First-principles data

GGA-PBEsol gives Al2InN6Sc3 (Cm, monoclinic) (-0.75% biaxial strain in the (001) plane) (remark: without LO-TO splitting) an ω_max(Γ) of 711 cm-1.
GFN1-xTB (tight binding) predicts that Ge3Si (R-3m, rhombohedral) (+1% biaxial strain in the (0001) plane) has an E_strained − E_unstrained of 2.072 meV atom⁻¹ and a mean biaxial stress (tension positive) of 1.398 GPa.
LDA gives PbSeSnTe (R3m, rhombohedral) a computed energy gap of 0.17 eV.
GGA-PBE gives Li2FeCoP2 (P-4m2) (+1% biaxial strain in the (001) plane, other dimensions held) an E_strained − E_unstrained of 1.903 meV atom⁻¹ and a mean biaxial stress (tension positive) of 2.493 GPa.
HSE06@PBE predicts that a sheet of ZrSe2 (+6% uniaxial strain in its plane, at right angles to a shortest lattice vector) has an electron affinity χ of 4.67 eV.
GGA-PBEsol predicts that Ge2Ga2Te5 (P-3m1) has a heat of formation of -0.14 eV/atom.
r2SCAN+SOC predicts that O2Ti (P42/nmc, tetragonal) (on the lattice of HfO2) has a computed min. direct gap of 2.471 eV. In the lab, unstrained O2Ti (anatase, I41/amd) shows a smallest direct gap of 3.5 eV.
GGA-PBEsol gives MgO2Pb (Amm2, orthorhombic) (-1% biaxial strain in the (010) plane) a harmonic mean of the directional hole effective masses of 0.675 m₀, an E_strained − E_unstrained of 2.244 meV atom⁻¹ and a mean biaxial stress (tension positive) of -2.244 GPa.
GGA-PBEsol predicts that BaN8Si4Sr3 (Cm, monoclinic) (+1.5% biaxial strain in the (001) plane) has a me* of 0.40 m₀.
GGA-PBE predicts that O3PbSn (Amm2, orthorhombic) has a volume per atom of 14.4 Å^3/atom. In experiments on O3PbSn (Fd-3m), the volume is 15.39 Å³/atom (diffraction).
GGA-PBEsol gives Mn3O6Se (R3, rhombohedral) (on the lattice of Mn3WO6) a largest local spin magnetic moment μ_spin of 4.352 μB.
vdW-DF-cx gives MoP (Fm-3m, cubic) a density of electronic states g(E) within roughly 0.2 eV on either side of the Fermi level of 1.231 states/eV per atom and an E − E(WC-type) of 689.5 meV atom⁻¹.
r²SCAN gives Ga4InN5 (R-3m, rhombohedral) a crystallographic density Dx of 7.651 g/cm³, an average nearest-neighbour interatomic distance of 2.143 angstrom, a cell parameter a of 3.050 angstrom, a lattice parameter c of 37.49 angstrom and an average distance from the Ga site to its 6 nearest neighbors of 2.133 angstrom.
GGA-PBE predicts that NbO6Sr2Ti (P4/mmm, tetragonal) (+1.5% uniaxial strain along [100]) has a lattice parameter c of 7.981 angstrom, a crystallographic density Dx of 5.276 g/cm³, an average nearest-neighbour interatomic distance of 2.149 angstrom, a shortest Sr nearest-neighbour distance of 2.737 angstrom, a d_max from Sr to its first coordination shell of 2.937 angstrom and a mean strain normal to the load axis of -0.317 %.
optB88-vdW predicts that A15 AuZr3 (-1% biaxial strain in the (110) plane) has a density of electronic states g(E) within roughly 0.2 eV on either side of the Fermi level of 1.116 states/eV per atom.
rigid-ion Morse (force field) gives Ba3O9Ti2Zr (P4mm, tetragonal) (-1% uniaxial strain along [001]) (remark: doubtful) an E_strained − E_unstrained of 0.950 meV atom⁻¹ and a uniaxial stress σ (positive in tension) of -2.266 GPa.